## Ba₆Ni₂S₃O₅ in C2, No. 5
SCAN+rVV10 results
remark: doubtful: it includes the strain energy of another functional's geometry
mixing energy relative to Ba₃NiO₄ and Ba₃NiS₄ in the R3̄c structure: 88.30 meV per atom

## AlB2-type ScB2 in P6/mmm
WC results
near-Fermi-level density of states (DOS, window half-width ≈ 0.4 eV): 0.302 states/eV per atom

## PbHfO₃ in C2/m, No. 12
r2SCAN results
volume: 15 Å3/atom
lab value: PbHfO3 (Pbam): volume 13.97 Å³/atom (diffraction)

## Li₂BaAsP in Fmm2, No. 42
LDA results
mixing energy relative to Li₂BaAs₂ and Li₂BaP₂ in the I4/mmm structure: 8.466 meV per atom

## SbTeBr in C2/m, No. 12, point defect Te_{Br}⁰, 36-atom supercell, referenced to the pure elements
HSE06+D3(BJ) results
remark: doubtful: it includes the strain energy of another functional's geometry
E_f: 1.5 eV

## Li8Pb3 in C2/m, Ge substituting for Pb (14-fold site), 1 in 9
PBEsol results
substitution energy: 0.1 eV

## Be₈PO₇ in Cm, No. 8, two solute atoms far from each other
PBEsol+SOC results
remark: doubtful
maximum absolute site-resolved orbital moment m_orb: 0.001 μ_B

## Y₆As₂SbBi₃ in P1̄, No. 2, point defect Sb_{As}⁰, 36-atom supercell, referenced to the pure elements
MACE-MPA-0 (machine-learned potential) results
E_f: 0.7 eV

## Ti₆Ir₅ in Cmmm, No. 65
OFR2 results
remark: doubtful: it includes the strain energy of another functional's geometry
heat of formation: -0.8 eV/atom

## Ta₃Co in Pm3̄n, No. 223
PBEsol+SOC results
near-Fermi-level density of states (DOS, window half-width ≈ 0.4 eV): 0.782 states/eV per atom

## In₂Au₂Sn (101̄1) surface in P3̄m1, No. 164, 10.1 Å thick film
r2SCAN+SOC results
E_vac − EF: 4.4 eV

## Rh₅Sn in Cmmm, No. 65
LDA results
calculated electronic band gap: 0.0 eV

## NiAu₅Cu₆ (010) surface in Cmmm, No. 65, 11.7 Å thick film
HISS results
E_vac − EF: 4.7 eV

## Nb₄Sn₃ in I4/mmm, No. 139
r2SCAN results
cell length a: 3.605 Å
c lattice constant: 21.13 Å
ρ_calc: 8.799 g/cm^3
average nearest-neighbor distance: 2.928 Å
minimum interatomic distance: 2.920 Å

## SrFeO₂Cl in C2/m, No. 12
r2SCAN results
remark: not the ground state
calculated largest energy gap near the Fermi level: 0.864 eV
calculated HOMO-LUMO gap: 0.864 eV

## BaSr3Pd in Pm-3m, Ag substituting for Pd, 25% Ag
r2SCAN+SOC results
near-Fermi-level density of states (DOS, window half-width ≈ 0.4 eV): 0.846 states/eV per atom

## Al₇As₂Sb₅ in R3m, No. 160
BEEF-vdW results
calculated largest energy gap near the Fermi level: 0.475 eV
calculated HOMO-LUMO gap: 0.475 eV

## InAl3B2P6 in P3m1, neutral P vacancy (site 6 of 6), 36-atom cell
HSE06 results
remark: doubtful
calculated largest energy gap near the Fermi level: 0.673 eV

## V₂WFe (110) surface in Fm3̄m, No. 225, 8.3 Å thick film
HSE12 results
calculated electronic band gap: 0.0 eV

## 4H-Ge in P63/mmc, (10-11) surface, 7.6 Å film, hydrogen-capped
r2SCAN results
electron affinity: 3.4 eV

## CaZnGe (101̄0) surface in P6̄2m, No. 189, 6.0 Å thick film
r2SCAN results
average nearest-neighbor distance: 2.732 Å
slab thickness d between the centres of the outermost atoms: 5.254 Å
minimum interatomic distance: 2.556 Å

## Au₂Ga₂Sn (0001) surface in P6₃/mmc, No. 194, 6.4 Å thick film
HISS results
remark: doubtful
near-Fermi-level density of states (DOS, window half-width ≈ 0.2 eV): 0.449 states/eV per atom

## Cd₃ZnS₃Te (112̄0) surface in R3m, No. 160, 4.1 Å thick film
HSE06 results
calculated electronic band gap: 1.7 eV

## Al₅BN₆ in P6̄2m, No. 189
r2SCAN+rVV10 results
maximum phonon frequency at Γ (simulation cell): 1064 cm^-1

## YSc₂Pt₉ in P4/mmm, No. 123, point defect Va_{Sc}⁰, 24-atom supercell, referenced to the pure elements
r2SCAN+D3(BJ)+SOC results
remark: doubtful: it includes the strain energy of another functional's geometry
E_f: 6.0 eV

## NaCrSe₂ in R3m, No. 160, point defect Cl_{Se} (site 2 of 2), 1 out of 14
TASK results
total spin moment ms of the cell: 22 μ_B
maximum atom-resolved spin moment: 3.647 μ_B

## PdAl₅ in I4/mcm, No. 140, point defect In_{Pd}, 1 out of 8
r2SCAN results
remark: doubtful
substitution energy: 4.0 eV

## Pr₂O₂Te (101) surface in I4/mmm, No. 139, 7.6 Å thick film
PBEsol results
average nearest-neighbor distance: 2.412 Å
slab thickness d between the centres of the outermost atoms: 5.896 Å
minimum interatomic distance: 2.162 Å

## ilmenite-type ZnSnO₃ (112̄0) surface, 10.6 Å thick film
HSE06 results
surface energy: 1.3 J/m^2

## NbMo2 in I4/mmm
r2SCAN results
cell length a: 3.192 Å
c lattice constant: 9.621 Å
ρ_calc: 9.646 g/cm^3
average nearest-neighbor distance: 2.748 Å
minimum interatomic distance: 2.727 Å

## Nb₆WPd (100) surface in I4/mmm, No. 139, 4.6 Å thick film
HSE06 results
near-Fermi-level density of states (DOS, window half-width ≈ 0.2 eV): 1.007 states/eV per atom

## tetragonal AgInS₂
r2SCAN results
volume: 25 Å3/atom
lab value: volume 24.16 Å³/atom (diffraction)